Simulation summary

When FePdPtAu5 in #25 is calculated with optB88-vdW (remark: not the ground state; doubtful: it includes the strain energy of another functional's geometry), the energy of formation is 0.08 eV per atom. When Cd4HgS3Te2 in Cm is calculated with Stillinger-Weber (force field), the lowest optical phonon at the zone centre (negative if imaginary) is 51.66 cm⁻¹. We ran vdW-DF-cx on Ca2GeS4 in #11 and found that its calculated band gap is 2.11 eV. When Sc2CoSi2 in #12 is calculated with DFT (PBE), the lattice constant a is 9.878 Å, the lattice constant b is 3.956 Å, the lattice constant c is 9.437 Å and the β of the conventional cell is 118.8 °. When CaAl2Se2S2 in #81 is calculated with PET-OMat-S (machine-learned potential), the volume is 26.0 Å³ per atom. We ran r2SCAN meta-GGA on TiO2 in #136 (with the lattice vectors of SnO2) and found that its calculated band gap is 1.87 eV. As measured, unstrained TiO2 (rutile, P42/mnm) has a band gap of 3.0 eV (direct). When 1T-WSe2 is calculated with rev-vdW-DF2, the volume is 20.5 Å³ per atom. In experiments on WSe2 (P63/mmc), the volume is 20.15 Å³/atom (diffraction). We ran HSE06 hybrid DFT on La4N2O3 in #12 (+1.6% (001) biaxial strain) and found that its lattice constant a is 12.38 Å, its lattice constant b is 3.742 Å, its lattice constant c is 9.313 Å, its density is 5.971 g/cm³, its mean distance to the nearest neighbour is 2.405 Å and its shortest distance from N to its first shell of neighbours is 2.330 Å.